DFT results

Within MACE-MPA-0 (machine-learned potential), RbKSb2O6 in P4/mmm, #123 (remark: without LO-TO splitting) is found to have a top zone-centre optical mode of 687 cm^-1.
the cerium gold silicide CeAu4Si2 in Cmmm, #65 was studied in PW91 (remark: doubtful), where its D(E) averaged from about 0.2 eV below to about 0.2 eV above E_F equals 1.050 states/eV per atom.
ScInN2 in P4/mmm was studied in PBEsol (remark: doubtful), where its mean electronic dielectric constant ε_∞ equals 10.49.
Within HSE03, ScBN2 in R3m, #160 (at the lattice parameters of GaBN2) is found to have a theoretical E_g^dir of 3.882 eV.
Within HSE06@PBE, TlPbCl2Br in Pmma is found to have a theoretical E_g^dir of 2.730 eV.
CsTlF3 in Fm-3m (+2% biaxial strain in the (001) plane) was studied in LDA, where its E(ε) − E(0) equals 3.816 meV/atom and its avg. in-plane stress (+ = tension) equals 1.820 GPa.
Within HSE06@PBE, MgCdS2 in P3m1 is found to have a theoretical E_g^dir of 3.066 eV.
RbCl in Pm-3m (-1% biaxial strain in the (110) plane) was studied in GLLB-SC, where its m_e* equals 0.41 mₑ. In the lab, unstrained RbCl (Fm-3m) shows an electron mass of 1.038 m_e (polaron mass, low temperature, cyclotron resonance).
A two-dimensional crystal of TiSnS2Se2 (at the lattice parameters of HfSnS2Se2) was studied in PBEsol, where its work function equals 5.99 eV.
NiAs-type PtSn in P63/mmc, #194 was studied in PET-OMat-S (machine-learned potential), where its mean atomic volume equals 20.8 Å³ per atom. As measured, PtSn (P63/mmc) has a volume of 19.81 Å³/atom (diffraction).
Within AM05, LiNiP2O7 in C2 is found to have a D(E) averaged from about 0.4 eV below to about 0.4 eV above E_F of 0.318 states/eV per atom, a near-E_F spin polarization of 6.24 % and a largest on-site spin moment of 0.795 Bohr magnetons.
Within PBE, a two-dimensional crystal of W2TeSe3 (remark: doubtful) is found to have a m_e* of 0.49 mₑ.
Within mBJ, the potassium tin arsenide K5SnAs3 in P21/c, #14 is found to have a m_e* of 0.39 mₑ.
CaRuO3 in Pm-3m (on the lattice of CaSnO3) was studied in LDA, where its D(E) averaged from about 0.2 eV below to about 0.2 eV above E_F equals 0.706 states/eV per atom, its near-E_F spin polarization equals 14.61 % and its largest on-site spin moment equals 1.018 Bohr magnetons.
Within rev-vdW-DF2, NbSiC2 in P-3m1, #164 is found to have a mean atomic volume of 11.8 Å³ per atom.
Be2ZnCdO4 in Pm was studied in HSE06@PBE, where its theoretical energy band gap equals 3.07 eV.
La2FeAlO6 in R-3 (+1.5% biaxial strain in the (0001) plane, other dimensions held) was studied in PBE (remark: not the ground state), where its largest on-site spin moment equals 3.799 Bohr magnetons, its E(ε) − E(0) equals 6.698 meV/atom and its avg. in-plane stress (+ = tension) equals 5.852 GPa.
MnFe2Ge in R-3m (-1.5% biaxial strain in the (0001) plane) was studied in SevenNet-0 (machine-learned potential), where its mean atomic volume equals 11.4 Å³ per atom.
Within MACE-MPA-0 (machine-learned potential), the magnesium cadmium zinc oxide MgCdZnO3 in Imm2, #44 ([100] axis strained uniaxially by -1.5%) is found to have an E(ε) − E(0) of 0.960 meV/atom and a uniaxial stress (+ tensile, − compressive) of -1.502 GPa.
Within PBEsol, Hf2NO in R-3m, #166 is found to have a formation energy from the elements of -2.09 eV atom⁻¹.
GaAlAsSb in P3m1, #156 (pressurized to 1 GPa) was studied in PBEsol, where its mean atomic volume equals 25.3 Å³ per atom.
Within PBE, the mercury zinc telluride HgZnTe2 in P3m1, #156 (+0.75% isotropic strain within the (0001) plane) is found to have an out-of-plane strain normal to (0001) of -0.435 %.
Within PBEsol, the In-Cu compound In2Cu in Fm-3m, #225 (P = 20 GPa, initial symmetry Fm-3m) is found to have a mean atomic volume of 17.1 Å³ per atom.
YAl7N8 in Cmmm was studied in SevenNet-0 (machine-learned potential), where its lowest zone-centre optic mode frequency (negative when imaginary) equals 119.5 cm^-1.